## YInScAlO6 (R3), Sn substituting for Al, 1 in 4
GGA-PBEsol results
theoretical largest eigenvalue gap in the neighborhood of the Fermi level: 2.900 eV
theoretical gap between the highest occupied and lowest unoccupied levels: 0.000 eV

## BiTeI (P3m1), freestanding sheet, 1 ML
HSEsol results
remark: doubtful
E_vac − E_VBM: 6.08 eV

## RbAlO2 (Pna2_1)
PBE+D3(BJ) results
volume per atom: 15.8 Å3/atom
observed: RbAlO2 (Fd-3m): volume 15.47 Å³/atom (diffraction)

## ordered Ge0.25Si0.75 (P2_1/m)
SevenNet-0 (machine-learned potential) results
formation enthalpy: 0.00 eV per atom

## Nb2C (P-3m1)
LDA results
near-Fermi-level density of states (DOS, window half-width ≈ 0.2 eV): 0.494 states/eV per atom

## ordered CdSe0.5Te0.5 (P-4m2)
HSE06@PBE results
theoretical largest eigenvalue gap in the neighborhood of the Fermi level: 1.274 eV
theoretical gap between the highest occupied and lowest unoccupied levels: 1.274 eV

## ordered HfSTe0.5Se0.5, freestanding sheet
SevenNet-l3i5 (machine-learned potential) results
remark: doubtful: the cell and its end members may not have kept one structure
ΔE_mix vs. isostructural 2D HfSTe and 2D HfSSe: -6.485 meV atom⁻¹

## TiTa2Ru3 (P4/mmm), (101) surface, 5.8 Å film
GGA-PBEsol results
vacuum work function: 4.15 eV

## ZrTiN2O (Cc), neutral N-site vacancy (site 1 of 2), 30 atoms per supercell, pure elements as reference
r²SCAN results
remark: doubtful: it includes the strain energy of another functional's geometry
formation energy E_f: 3.72 eV

## Ga2AlP2As (P3m1), Se at the As position, 1-in-4 replacement
GGA-PBE results
ΔE_sub: 0.37 eV

## zinc-blende CdS (F-43m)
GGA-PBE results
compression modulus: 54 GPa
observed: CdS (P63mc): bulk modulus 64.3 GPa

## ordered In1.5Ga1.5BN4 (Cm)
LDA results
theoretical electronic band gap: 0.17 eV

## clausthalite (PbSe), (110)-oriented surface, 6.6 Å thick film
HSE results
theoretical electronic band gap: 0.00 eV
observed: bulk PbSe (cubic, Fm-3m): band gap 0.27 eV (300 K)

## TiO2-B
r²SCAN results
formation enthalpy: -3.33 eV per atom
observed: TiO2 (tetragonal): formation enthalpy -945.4 kJ/mol (298 K)

## Ba2AlAs, slab cut parallel to the (010) plane, approximately 8 Å thick, indexed in the unit cell of the ordered structure
GGA-PBE results
vacuum work function: 2.90 eV

## GeBiSbTe4 (R3m)
rVV10 results
hole eff. mass (directional harmonic avg.): 0.056 mₑ